Formula & Symmetry & Case & Theory & Remark & Result & measured \\
\hline
ordered Ge₀.₃₇₅Si₀.₆₂₅ & Cmm2 & -0.8% axial strain in the [010] direction & PBEsol & without LO-TO splitting & highest optical phonon frequency at Γ 483 cm⁻¹ & - \\
ordered Hf₀.₅Ti₀.₅O₂ & Pmn2₁ & at p = 4 GPa & vdW-DF-C09 & - & directional harmonic mean hole mass ⟨1/mh*⟩⁻¹ 1.913 m_0 & - \\
L12 Ni₃Mn & - & - & SCAN & - & V/N 11.0 A^3/atom & volume 11.60 Å³/atom (diffraction) \\
K₄CdAs₂ & R-3m & - & r2SCAN & - & V/N 38.4 A^3/atom & volume 38.42 Å³/atom (diffraction) \\
Cu₆InBi & Pmm2 & (001) plane strained biaxially by +3% & PBE & - & strain along the (001) plane normal -4.057 % & - \\
Sc2GeSiO7 & C2/m & C2/m order with 0% unlike pairs & PBEsol & - & V/N 12.0 A^3/atom & - \\
Cs₂AuSbCl₆ & P4/mmm & at p = 2 GPa & PBEsol & - & lattice constant a 5.161 Å; cell length c 10.62 Å; density 4.681 g/cm³; nearest-neighbor distance averaged over all atoms 2.764 Å; minimum first-shell distance around Cl 2.580 Å; maximum first-shell Cl–neighbour separation r_max 2.717 Å & - \\
ordered Si₂.₅Ge₀.₅N₄ & Pm & -0.75% axial strain in the [100] direction & GFN1-xTB (tight binding) & - & electron band mass 0.70 m_0 & - \\
Hg11Ga4P4Cl16 & C2/m & +1% uniaxial strain along [001] & r²SCAN+D4 & - & electron band mass 0.63 m_0 & - \\
Co₃Ni₄Sn₄ & P3m1 & - & LDA & - & formation energy -0.10 eV/atom & - \\
Y₃Sc₂AlN₆ & P3m1 & (0001) plane strained biaxially by -1% & PBE & - & strain along the (0001) plane normal 0.452 % & - \\
Ca₂Ge & Fm-3m & - & PBEsol & - & density 2.815 g/cm³; nearest-neighbor distance averaged over all atoms 3.082 Å; lattice constant a 7.117 Å; mean bond length between the Ca site and its 4 nearest neighbours 3.082 Å & - \\
ζ′-Au₅Sn & - & - & PET-OMat-S (machine-learned potential) & - & V/N 18.9 A^3/atom & volume 17.88 Å³/atom (diffraction) \\
Sc₂O₂S & P6₃/mmc & +0.5% axial strain in the [1-100] direction & PBEsol & - & softest optical mode frequency at q = 0 (negative if unstable) 99.22 cm⁻¹; average ε∞ 6.463; direction-averaged n(0) 2.542 & - \\
SnSSe & - & isolated sheet, isotropic in-plane strain of -2% & CHGNet 0.3.0 (machine-learned potential) & without LO-TO splitting & highest optical phonon frequency at Γ 258 cm⁻¹ & - \\
Cd4HfSnO8 & P2/m & at 5 GPa & TPSS & - & calculated minimum direct band gap 1.172 eV & - \\